First-principles data

Ga2Al2N3As (space group P3m1), +3% biaxial strain in the (0001) plane, other dimensions held by PET-MAD-S 1.6 (machine-learned potential) → softest optical mode frequency at q = 0 (negative if unstable) 84.02 cm^-1
ReNaCl<sub>6</sub> (space group R-3, No. 148) by rev-vdW-DF2 → DOS near E<sub>F</sub> (about ±0.2 eV) 0.640 states/eV per atom, spin polarization near the Fermi level 99.99 %, max. atomic spin moment m<sub>s</sub> 1.527 Bohr magnetons
Ti<sub>2</sub>LaKO<sub>6</sub> (space group Imm2, No. 44) by GGA-PBEsol (remark: doubtful) → harmonic mean of the directional hole effective masses 2.450 m0
ZrAu<sub>2</sub>Cl<sub>6</sub> (space group P-3m1, No. 164) by SCAN → V/N 34.2 Å³/atom
Sn<sub>2</sub>Au<sub>2</sub>MgSr (space group P-3m1, No. 164) by r2SCAN+SOC → formation energy per atom -0.58 eV per atom
TaNi6Cu (space group P-6m2) by HSE06 → DOS near E<sub>F</sub> (about ±0.2 eV) 0.283 states/eV per atom
Rh<sub>3</sub>Pt (space group Cmmm, No. 65) by r²SCAN → ρ<sub>calc</sub> 14.82 g/cm^3, average distance from each atom to its closest neighbor 2.711 Å, a 5.422 Å, b-axis length 7.671 Å, length of lattice vector c 2.713 Å, average distance from the Rh site to its 12 nearest neighbors 2.712 Å
AgZr2Sn (space group I4/mmm) by r²SCAN (remark: doubtful) → ρ<sub>0λ</sub> along c 28.71 10⁻¹⁶ Ω m²
CdCaOS (space group P6<sub>3</sub>mc, No. 186) by SG4 → harmonic mean of the directional hole effective masses 0.503 m0, G<sub>Hill</sub> 28.82 GPa, polycrystalline Young's modulus (Hill) 76.03 GPa, elastic stiffness coefficient c<sub>11</sub> 110.9 GPa, elastic stiffness coefficient c<sub>12</sub> 51.31 GPa
Cd<sub>3</sub>Pb<sub>2</sub>SSe<sub>4</sub> (space group Imm2, No. 44) by optB86b-vdW → harmonic mean of the directional hole effective masses 0.365 m0
GaTa<sub>2</sub>C MAX phase (space group P6<sub>3</sub>/mmc, No. 194), +2.4% biaxial strain in the (0001) plane, other dimensions held by SevenNet-l3i5 (machine-learned potential) (remark: without LO-TO splitting) → highest phonon wavenumber at q = 0 (without LO–TO splitting) 567 cm^-1
Pd<sub>2</sub>LaCaAs<sub>2</sub> (space group P-3m1, No. 164), +2.4% uniaxial strain along [11-20] by PET-OMat-S (machine-learned potential) → softest optical mode frequency at q = 0 (negative if unstable) 61.50 cm^-1
V3Nb5 (space group P4/mmm) by HSE06 → formation energy per atom 0.05 eV per atom
Rb<sub>2</sub>Ca<sub>2</sub>SbBi (space group P4mm, No. 99), -1.5% uniaxial strain along [100] by GGA-PBEsol → softest optical mode frequency at q = 0 (negative if unstable) 45.17 cm^-1
V<sub>2</sub>CaO<sub>6</sub> (space group C2/m, No. 12) by DD-RSH-CAM+SOC → calculated direct band gap 6.479 eV
MnBaSO (space group P2<sub>1</sub>/m, No. 11) by HSEsol → calculated electronic band gap 3.05 eV
ScZrRh2 (space group Fm-3m) by TM (remark: doubtful: it includes the strain energy of another functional's geometry) → formation energy per atom -0.85 eV per atom
SbB3As4 (space group P-4m2) by HSE06 (remark: without LO-TO splitting) → highest phonon wavenumber at q = 0 (without LO–TO splitting) 747 cm^-1
CaSeO4 (space group I41/amd) by mBEEF → formation energy per atom -1.92 eV per atom [lab value: CaSeO4 (phase not stated): formation enthalpy = -1120 kJ/mol]
GaCu<sub>2</sub>Rh (space group P4/mmm, No. 123) by AM05 → formation energy per atom -0.33 eV per atom
Hf<sub>3</sub>MgC (space group Pm-3m, No. 221) by LDA (remark: without LO-TO splitting) → highest phonon wavenumber at q = 0 (without LO–TO splitting) 622 cm^-1
Al<sub>3</sub>GaBAs<sub>5</sub> (space group R3m, No. 160), -0.75% biaxial strain in the (0001) plane by vdW-DF-cx → calculated direct band gap 0.389 eV
Ta<sub>2</sub>LuLaO<sub>8</sub> (space group C2, No. 5) by r²SCAN → V/N 12.8 Å³/atom
D1a Ni<sub>4</sub>Mo by LDA → V/N 10.9 Å³/atom [lab value: volume = 11.66 Å³/atom (diffraction)]
Sn<sub>3</sub>Mn<sub>4</sub>Sr<sub>4</sub>Ge (space group I4mm, No. 107) by PET-OMat-S (machine-learned potential) (remark: not the ground state) → V/N 27.5 Å³/atom
In<sub>3</sub>GaAs<sub>2</sub>Bi<sub>2</sub> (space group Pmm2, No. 25) by GGA-PBEsol → formation energy per atom -0.03 eV per atom
Mn<sub>2</sub>TbB<sub>2</sub> (space group I4/mmm, No. 139) by PBEsol+SOC (remark: not the ground state) → magnetic moment per atom 1.56 μB/atom
SnLa<sub>3</sub>O (space group Pm-3m, No. 221) by HSE12s → DOS near E<sub>F</sub> (about ±0.4 eV) 0.786 states/eV per atom
CSi<sub>9</sub> (space group R3m, No. 160) by GGA-PBEsol → formation energy per atom 0.19 eV per atom
GaAg<sub>5</sub>Zr (space group P4/mmm, No. 123) by GGA-PBEsol → formation energy per atom 0.12 eV per atom
Na<sub>3</sub>Ba<sub>2</sub>CaP<sub>2</sub>Bi (space group Amm2, No. 38) by AM05 (remark: doubtful: it includes the strain energy of another functional's geometry) → formation energy per atom -0.71 eV per atom
D03 GaMn<sub>3</sub> by HSE12s (remark: not the ground state) → DOS near E<sub>F</sub> (about ±0.2 eV) 0.425 states/eV per atom, spin polarization near the Fermi level -57.50 %, max. atomic spin moment m<sub>s</sub> 4.489 Bohr magnetons [lab value: GaMn3 (I4/mmm): ordered moment = 3 μB (powder, for Mn, neutron diffraction)]